Calculated properties

ordered In0.5Ga0.5Te (R3m)
functional: SevenNet-0+D3(BJ) (machine-learned potential)
remark: without LO-TO splitting
maximum zone-center phonon frequency (no LO-TO splitting): 223 1/cm

SrCaH4 (Pmn21)
functional: SevenNet-l3i5 (machine-learned potential)
mean atomic volume: 13.4 A^3/atom

Au1 Sc1 Zn2 (Fm-3m)
functional: DFT (PBEsol)
ΔEf: -0.52 eV per atom

ordered Sn0.75Ge0.25O2 (Pmmm)
functional: rigid-ion Morse (force field)
mean atomic volume: 11.3 A^3/atom

Fe2 Mn2 Ni5 Pt1 (P4mm)
functional: DFT (PBE)
mean atomic volume: 12.2 A^3/atom

hcp Cu, at 3 GPa
functional: DFT (PBEsol)
ΔV/V0: -1.726 %

Mg2TlInH6 (P4/mmm)
functional: DFT (PBE)
unit-cell edge length a: 4.016 Å
c-axis length: 16.09 Å
crystal density: 4.784 g/cm³
average distance from each atom to its closest neighbor: 2.171 Å
min. In–1NN distance: 2.824 Å
distance from indium to the furthest atom in its first coordination sphere: 2.840 Å

Fe1 In2 Mn1 O6 (P-6m2), +2.25% shear strain between [0001] and [1-100]
functional: DFT (PBE)
average distance from each atom to its closest neighbor: 2.016 Å
min. O–1NN distance: 1.921 Å
distance from oxygen to the furthest atom in its first coordination sphere: 2.214 Å

ordered In0.5Al0.5N (Pna2_1), +2% uniaxial strain along [010], other dimensions held
functional: DFT-LDA
electron effective mass m*: 0.20 m_0

hexagonal BN, -2% uniaxial strain along [11-20]
functional: PBE0@PBE
remark: doubtful: the step to a band edge, which was taken from another method's bands, may not hold here
calculated minimum direct band gap: 5.611 eV
observed: BN (hexagonal layered, P63/mmc): smallest direct gap = 6.36 eV (film, 300 K, photocurrent excitation spectroscopy)

TiWAl2Co2 (C2221)
functional: EAM (force field)
modulus of rigidity (Hill average): 49.28 GPa
isotropic Young's modulus in the Voigt–Reuss–Hill (VRH) scheme: 132.7 GPa
maximum phonon frequency at Γ (simulation cell): 449.9 1/cm
configurational energy (Imm2 ordering taken as zero): -12.14 meV per atom

CuC5N3H4S (P21), +1% biaxial strain in the (001) plane, other dimensions held
functional: PBE+D3(BJ)
calculated minimum direct band gap: 1.286 eV